Calculated properties

hybrid DFT (HSE06) predicts that Ta2ScYO8 (P2, no. 3) has a theoretical band gap Eg of 5.80 eV. Measurements on Se (P3121) find a band gap of 1.74 eV. hybrid DFT (HSE06) gives Se (P3121, no. 152) a theoretical band gap Eg of 1.12 eV. When bulk AlZr (Cmcm) is measured, the band gap is 0 eV (metallic, no gap). vdW-DF gives the (11-20) surface of AlZr (P-6m2) (10.8 Å film) a theoretical band gap Eg of 0.00 eV. In the lab, bulk Sb2SeTe2 (R-3m) shows a band gap of 0.34 eV (296 K, optical transmission). HSE03 gives a 2D sheet of tetradymite-type Sb2SeTe2 (1L nanosheet) a theoretical band gap Eg of 0.89 eV. Measurements on bulk SnPb4Se4Te (alloy, Fm-3m) find a band gap of 0.14 eV (300 K, handbook value). WC gives the (11-20) face of SnPb4Se4Te (R3m, no. 160) (8.7 Å thick) a theoretical band gap Eg of 0.83 eV. rSCAN predicts that Sn2Ge2SeS2Te (Pm, no. 6) has a theoretical band gap Eg of 0.55 eV. HSE06@PBE gives the (11-20) face of BaCO3 (R3m, no. 160) (10.8 Å thick) a theoretical band gap Eg of 5.55 eV. rev-vdW-DF2 predicts that a 2D sheet of B2CTe (P3m1, no. 156) (N = 5 layers) has a theoretical band gap Eg of 0.00 eV. Experiment gives Bi2Te2S (R-3m) a band gap of 0.22 eV (polycrystal, from the Seebeck coefficient against temperature). DFT (LDA) predicts that Bi2Te2S (R-3m, no. 166) (remark: doubtful: the gap is so narrow that the bands may be crossed or inverted) has a theoretical band gap Eg of 0.03 eV. HSE06@PBE gives Al2PAs (R3m, no. 160) a theoretical band gap Eg of 2.10 eV. rev-vdW-DF2 gives Nb2TaCN2 (Immm, no. 71) a theoretical band gap Eg of 0.00 eV. Measurements on SiO2 (hexagonal, P3121) find a band gap of 8.9 eV (direct). DFT (r2SCAN) predicts that SiO2 (Pna21, no. 33) has a theoretical band gap Eg of 6.35 eV. HSE03 gives Mn3MgLi2O8 (R-3m, no. 166) a theoretical band gap Eg of 3.27 eV. In experiments on Nb2O5 (phase not stated), the band gap is 3.4 eV (n-type). revPBE predicts that the (100) face of R-Nb2O5 (6.5 Å thick) has a theoretical band gap Eg of 1.85 eV. RPBE predicts that Mo2Ta (Fmmm, no. 69) has a theoretical band gap Eg of 0.00 eV. DFT (LDA) predicts that TiSi3O8 (Immm, no. 71) has a theoretical band gap Eg of 1.65 eV. HSE06@PBE gives Pb2GeSi3N8 (Pm) a theoretical band gap Eg of 1.69 eV. GW (G0W0 from PBE) predicts that B2PN (Cm, no. 8) has a theoretical band gap Eg of 2.80 eV. In experiments on SnPb2Se3 (alloy, Fm-3m), the band gap is 0.1 eV (film, doped, 2 K, infrared Landau-level magneto-spectroscopy). hybrid DFT (HSE06) gives SnPb2Se3 (Immm, no. 71) a theoretical band gap Eg of 0.32 eV. DFT (PBEsol) predicts that MoNbN2 (P-6m2, no. 187) has a theoretical band gap Eg of 0.00 eV. In experiments on GaS (3-layer polytype, R3m), the band gap is 2.53 eV (nanostructure, optical). DFT (LDA) gives GaS (R3m, no. 160) a theoretical band gap Eg of 1.30 eV. PBEsol0 gives Al2Ga2InScN6 (Cm, no. 8) a theoretical band gap Eg of 3.89 eV. When bulk SrS (Fm-3m) is measured, the band gap is 4.32 eV (an indirect gap, at an unstated temperature). DFT (PBEsol) gives the (001) face of B1 SrS (14.9 Å thick) a theoretical band gap Eg of 2.30 eV. PBE+D3(BJ) predicts that a sheet of BeSiCTe (R3m) (3 layers) has a theoretical band gap Eg of 0.00 eV.